Simulation summary

DFT-PBEsol gives wurtzite zinc sulfide (P63mc, no. 186) an average volume per atom of 19.2 Å³/atom. Measurements on it find a volume of 19.81 Å³/atom (diffraction).
DFT (r2SCAN) predicts that Pb2Hg3SeTe4 (Immm) has an average volume per atom of 30.0 Å³/atom.
MS2 predicts that B5PBi2Sb2 (Imm2) has an average volume per atom of 17.4 Å³/atom.
PBEsol+SOC gives MgNi2Te3 (P6322, no. 182) (+1.6% (0001) biaxial strain) an average volume per atom of 20.4 Å³/atom.
rMS-RPBEl predicts that Ca2Ir3Si (R-3m, no. 166) has an average volume per atom of 17.4 Å³/atom.
DFT-PBEsol predicts that Cd6O8Ti (Fm-3m, no. 225) has an average volume per atom of 13.4 Å³/atom.
vdW-DF-cx predicts that face-centered cubic iridium has an average volume per atom of 14.2 Å³/atom. Measurements on it find a volume of 14.15 Å³/atom (diffraction).
DFT-PBEsol predicts that BaMg2P2 (I4/mmm, no. 139) has an average volume per atom of 23.3 Å³/atom.
SCAN gives CrFeGaRu (F-43m, no. 216) an average volume per atom of 12.6 Å³/atom.
PET-OMat-S (machine-learned potential) gives AgAuCuSn (Ama2, no. 40) an average volume per atom of 18.1 Å³/atom.
DFT (LDA) gives MgRh2Si2Y (P-3m1, no. 164) an average volume per atom of 16.1 Å³/atom.
DFT (r2SCAN) predicts that AgCdCr4Se8 (F-43m, no. 216) has an average volume per atom of 22.2 Å³/atom.